{"formula": "orthorhombic WMo2Al", "sg": "Ama2", "case": "uniaxial [001] strain of -1.2%", "xc": "MACE-MPA-0 (machine-learned potential)", "energy relative to the unstrained cell [meV/atom]": 2.082, "uniaxial stress, positive in tension [GPa]": -3.664}
{"formula": "trigonal WMo2N3", "sg": "P-3m1", "case": "biaxial ε_∥ = +2%, (0001) plane", "xc": "PET-OMAD-S (machine-learned potential)", "volume [Å³/atom]": 10.1}
{"formula": "tetragonal MnFe6Co", "sg": "P4/mmm", "xc": "PBE", "net magnetic moment [μB/atom]": 2.04}
{"formula": "monoclinic ZrSnGe4Si2O16", "sg": "Cm", "case": "uniaxial [001] strain of -0.8%", "xc": "optB88-vdW", "calculated smallest direct gap [eV]": 1.988}
{"formula": "cubic PdAu3", "sg": "Pm-3m", "case": "lattice parameters set to NiAu3 values", "xc": "PBE", "bulk modulus [GPa]": 200}
{"formula": "tetragonal MnFe2Pd3", "sg": "P4/mmm", "case": "[001]–[100] shear strain: +1.5%", "xc": "LDA", "net magnetic moment [μB/atom]": 1.73}
{"formula": "Li2TaNbO6", "sg": "R3", "case": "+1.2% biaxial strain in the (0001) plane", "xc": "HSE06@PBE", "calculated band gap [eV]": 5.41}
{"formula": "SnSc2Te4", "case": "sheet", "xc": "LDA", "mean distance to the nearest neighbour [Å]": 2.903, "height between the outermost atoms [Å]": 10.49, "lattice constant a [Å]": 4.142, "mean distance from the Sc site to its 6 nearest neighbours [Å]": 2.907}
{"formula": "rutile-type cobalt(II) fluoride", "xc": "PBEsol", "volume [Å³/atom]": 11.4, "observed": "volume = 11.68 Å³/atom (293 K, diffraction)"}
{"formula": "tetragonal GeZr3O8", "sg": "P-4m2", "case": "lattice parameters set to HfZr3O8 values", "xc": "PBEsol", "calculated smallest direct gap [eV]": 0.748}
{"formula": "CdVFeO4", "sg": "Pnma", "xc": "PBE+U", "net magnetic moment [μB/atom]": 0.00}
{"formula": "monoclinic YSc2N3", "sg": "C2/m", "case": "biaxial ε_∥ = +1%, (100) plane", "xc": "r2SCAN", "longest distance from N to its first shell of neighbours [Å]": 2.415, "strain normal to the (100) plane [%]": -0.449}
{"formula": "tetragonal Sr2TiZrSe6", "sg": "P4/mmm", "xc": "LDA", "density of states within about 0.2 eV of the Fermi level [states/eV per atom]": 0.272}
{"formula": "tetragonal Pb3SnTi2O9", "sg": "P4mm", "xc": "PBE", "elastic constant C13 [GPa]": 50.42, "elastic constant C33 [GPa]": 50.58, "elastic constant C44 [GPa]": 20.92, "Poisson's ratio (Hill average)": 0.297, "longitudinal speed of sound in a polycrystal [km/s]": 3.858, "transverse speed of sound in a polycrystal [km/s]": 2.074}
{"formula": "AlN", "sg": "F-43m", "case": "-2% biaxial strain in the (111) plane", "xc": "MACE-MPA-0+D3(BJ) (machine-learned potential)", "energy relative to the unstrained cell [meV/atom]": 13.45, "mean in-plane stress, positive in tension [GPa]": -10.56}
{"formula": "Mn2CoNiSb2", "sg": "R3m", "case": "-1.6% biaxial strain in the (11-20) plane", "xc": "MACE-MPA-0 (machine-learned potential)", "volume [Å³/atom]": 16.7}
{"formula": "monoclinic Se2S", "sg": "C2", "case": "biaxial ε_∥ = -2%, (001) plane", "xc": "LDA", "energy relative to the unstrained cell [meV/atom]": 2.669, "mean in-plane stress, positive in tension [GPa]": -0.842}
{"formula": "monoclinic ordered In0.75Al0.25P", "sg": "Cm", "case": "uniaxial [001] strain of -2.4%", "xc": "CHGNet 0.3.0 (machine-learned potential)", "volume [Å³/atom]": 24.4}
{"formula": "trigonal Pb6S3SeTe2", "sg": "P3m1", "xc": "PBEsol", "volume [Å³/atom]": 35.5}
{"formula": "tetragonal MnCo2Ni", "sg": "P4mm", "xc": "PET-OMat-S (machine-learned potential)", "elastic constant C44 [GPa]": 131.9, "Poisson's ratio (Hill average)": 0.175, "longitudinal speed of sound in a polycrystal [km/s]": 5.093, "transverse speed of sound in a polycrystal [km/s]": 3.197, "elastic Debye temperature [K]": 471.5}
{"formula": "Cs2NaYCl6", "sg": "Fm-3m", "case": "at 0.5 GPa", "xc": "LDA", "volume [Å³/atom]": 27.8, "observed": "Cs2NaYCl6 (Fm-3m) at ambient pressure: volume = 30.97 Å³/atom (diffraction)"}
{"formula": "monoclinic CuInI3Br", "sg": "Cm", "xc": "PBE+D3(BJ)", "remark": "doubtful: the gap is so narrow that the bands may be inverted", "mean electron effective mass [m_e]": 0.68}
{"formula": "monoclinic Lu2GaAlO6", "sg": "Cm", "xc": "PBEsol", "volume [Å³/atom]": 12.4}
{"formula": "hexagonal Sr5Bi3", "sg": "P6_3/mcm", "case": "uniaxial [11-20] strain of +1.5%", "xc": "PBEsol", "volume [Å³/atom]": 37.6}
{"formula": "monoclinic Ca3MnGe2O8", "sg": "C2/c", "xc": "PBE+U", "lattice constant a [Å]": 9.868, "lattice constant b [Å]": 5.504, "lattice constant c [Å]": 13.90, "β of the conventional cell [°]": 92.10}
{"formula": "monoclinic ordered NiGe0.125Si0.875", "sg": "Pm", "xc": "PBE", "volume [Å³/atom]": 12.4}
{"formula": "Hf5C3Ta2", "sg": "C2/m", "case": "at 3 GPa", "xc": "LDA", "lattice constant a [Å]": 5.438, "lattice constant b [Å]": 3.130, "lattice constant c [Å]": 17.62, "density [g/cm³]": 14.37, "mean distance to the nearest neighbour [Å]": 2.373, "mean distance from the Ta site to its 6 nearest neighbours [Å]": 3.027}
{"formula": "PbSrHf2O6", "sg": "Amm2", "xc": "SevenNet-l3i5 (machine-learned potential)", "volume [Å³/atom]": 14.4}
{"formula": "hexagonal Pd2In", "sg": "P6_3/mmc", "xc": "PET-MAD-S 1.6 (machine-learned potential)", "shear modulus (Hill average) [GPa]": 31.43, "Young's modulus (Hill average) [GPa]": 87.26, "elastic constant C11 [GPa]": 191.8, "elastic constant C12 [GPa]": 133.9, "elastic constant C13 [GPa]": 71.29, "elastic constant C33 [GPa]": 235.0}
{"formula": "monoclinic Zn8S2Se3Te3", "sg": "Pm", "xc": "PBE", "density [g/cm³]": 5.038, "mean distance to the nearest neighbour [Å]": 2.467, "lattice constant a [Å]": 7.137, "lattice constant b [Å]": 4.124, "lattice constant c [Å]": 13.52, "β of the conventional cell [°]": 90.03}
{"formula": "rhombohedral Na2Hf3Cl8", "sg": "R3m", "xc": "MACE-MPA-0 (machine-learned potential)", "volume [Å³/atom]": 23.9}
{"formula": "cubic V3Ag3B", "sg": "Fd-3m", "xc": "PBE", "net magnetic moment [μB/atom]": 0.00}